Computed values

Sn2ZnO3 [P2_1/m] by PBE+D3(BJ) => effective mass of electrons 0.34 m_0
ZnSe by MACE-MPA-0 (machine-learned potential) => volume per atom 23.7 Å³/atom [measured: volume 22.55 Å³/atom (diffraction)]